First-principles data

In the lab, YZn (Pm-3m) shows a formation enthalpy of -89.7 kJ/mol, or -0.465 eV per atom (give or take 0.023, extrapolated from higher temperatures, at 298 K, from the vapour pressure of zinc). B2 YZn (Pm-3m) was studied in DFT-PBEsol, where its formation energy per atom equals -0.36 eV/atom.

Cu₂HgSnTe₄ (I-42m) was studied in DFT-HSE06, where its calculated band gap E_g equals 0.36 eV.

Within DFT-r2SCAN, the (211) surface plane of Al₂SiS (I-42d) is found to have a surface energy γ of 0.89 J m⁻².

The (001) surface of Zr4SiAs (P4/mcc) was studied in DFT-r2SCAN, where its electron work function equals 4.17 eV.

Within DFT-r2SCAN, Ni5O8 (R-3m) is found to have a net spin moment of 0.00 μB per atom.

Within r2SCAN+rVV10, Lu₃AlO₆ (R-3) is found to have a mass density of 8.71 g/cm3, an energy relative to the most stable decomposition products of 39 meV atom⁻¹ and an atomisation energy per atom of 7.18 eV/atom.

Within DFT-r2SCAN, the (100) surface of Co23B6 (Fm-3m) is found to have a surface energy γ of 2.71 J m⁻².

Within DFT-r2SCAN, Ca₃Pd₂Cu (Pnma) is found to have an average volume per atom of 23.5 Å³/atom.

Within DFT-r2SCAN, Hf₃As₂ (Pnma) is found to have a mass density of 11.80 g/cm3, an energy relative to the most stable decomposition products of -14 meV atom⁻¹, an atomisation energy per atom of 6.04 eV/atom and a total density of states (TDOS) at E_F of 0.42 per eV per atom.

Within DD-RSH-CAM with spin-orbit coupling, KYP₂O₇ (Cmcm) is found to have a calculated band gap E_g of 9.83 eV.

The (101) surface plane of YMoC₂ (Pnma) was studied in RPBE, where its ΔE_CO* (RPBE) equals -1.13 eV.

Within DFT-r2SCAN, V15Mo (Pm-3m) (no spin) is found to have a calculated band gap E_g of 0.00 eV.

Within BEEF-vdW, on RPBE's structures, the (101) surface plane of Ca₂Rh₃Ge₅ (Ibam) (slab: large) is found to have an E_ads(H) from BEEF-vdW of -0.19 eV, an E_ads(S) from BEEF-vdW of -1.314 eV and a ΔE_H* − ΔE_S* from BEEF-vdW of 1.12 eV.

Mg₂ScCr₃S₈ (R-3m) was studied in DFT-HSE06, where its calculated band gap E_g equals 2.63 eV.

Within DFT-r2SCAN, the (001) surface of Sr2MgGe2O7 (P-421m) is found to have a surface energy γ of 1.05 J m⁻².

Within DFT-r2SCAN, NaWO3 (Pm-3m) is found to have a mass density of 7.27 g/cm3, an energy relative to the most stable decomposition products of 4 meV atom⁻¹, an atomisation energy per atom of 5.80 eV/atom and a total density of states (TDOS) at E_F of 0.19 per eV per atom.